According to GFN1-xTB (tight binding), B20 CoSi (P213) (+2% uniaxial strain along [001]) (remark: without LO-TO splitting) has a top zone-centre optical mode of 410 1/cm. As measured, unstrained CoSi (P213) has a highest zone-centre phonon of 420 cm⁻¹ (single crystal, infrared reflectivity).
According to PBE, HfZrCN (P4/mmm) (remark: without LO-TO splitting) has a top zone-centre optical mode of 538 1/cm.
At the PET-OMat-S (machine-learned potential) level, Pt₃Fe (Pm-3m) (on the lattice of Co3Fe) (remark: without LO-TO splitting) shows a top zone-centre optical mode of 376 1/cm.
At the PBE level, HgZnSb (P4/nmm) (on the lattice of NaZnSb) (remark: without LO-TO splitting) shows a top zone-centre optical mode of 131 1/cm.
According to SevenNet-l3i5+D3(BJ) (machine-learned potential), RbNaTa2O6 (P4/mmm) (remark: without LO-TO splitting) has a top zone-centre optical mode of 844 1/cm.
According to PBE, PbBeS₂ (I4/mcm) (remark: without LO-TO splitting) has a top zone-centre optical mode of 472 1/cm.
According to r²SCAN, ZrSiO4 (I41/amd) (-1.5% uniaxial strain along [110]) (remark: without LO-TO splitting) has a top zone-centre optical mode of 1015 1/cm. As measured, unstrained ZrSiO4 (zircon, tetragonal, I41/amd) has a highest zone-centre phonon of 1008 cm⁻¹ (Raman spectroscopy).
At the r²SCAN level, Rh (P63/mmc) (remark: without LO-TO splitting) shows a top zone-centre optical mode of 245 1/cm.
At the MACE-MPA-0 (machine-learned potential) level, HfMoN₂ (P-6m2) (remark: without LO-TO splitting) shows a top zone-centre optical mode of 406 1/cm.
According to r²SCAN, Na3TaSe4 (I-43m) (remark: without LO-TO splitting) has a top zone-centre optical mode of 268 1/cm.
At the PBEsol level, a sheet of HfSSe (remark: without LO-TO splitting) shows a top zone-centre optical mode of 309 1/cm.
According to PET-OMat-S (machine-learned potential), MgHfHg₆ (P-6m2) (remark: without LO-TO splitting) has a top zone-centre optical mode of 168 1/cm.